DFT results

formula; space group; system; theory; volume [Å³/atom]; experiment
tetragonal AlO; I4/mmm; -; BEEF-vdW; 13.1; -
corundum-type V2O3; -; under biaxial strain of -1.2% in the (10-10) plane; HSEsol; 9.8; unstrained V2O3 (R-3c): volume = 9.91 Å³/atom (diffraction)
tetragonal Au4MnHf; P4/mmm; -; MS-B86bl; 17.4; -
monoclinic Ge3Si6C; Cm; uniaxially strained by +3% along [001]; PBEsol; 19.0; -
TaMn4Ru; F-43m; -; r2SCAN+rVV10; 12.1; -
orthorhombic Pb7C3; Imm2; -; PET-OMat-S (machine-learned potential); 27.0; -
B3 BeTe; -; uniaxially strained by -1.5% along [001]; PBEsol; 21.9; -
monoclinic PdAs2; C2/c; -; PBEsol; 19.3; PdAs2 (Pa-3): volume = 17.87 Å³/atom (diffraction)
Cs3CuF6; P-1; at 4 GPa; r2SCAN; 18.7; -
tetragonal ordered Hg0.2Cd0.8Se; I-4; -; r2SCAN+SOC; 28.9; -
Ti2TaSi6; C222; -; PBEsol; 14.0; -
trigonal Cu2YLaO4; P-3m1; -; PBEsol; 16.4; -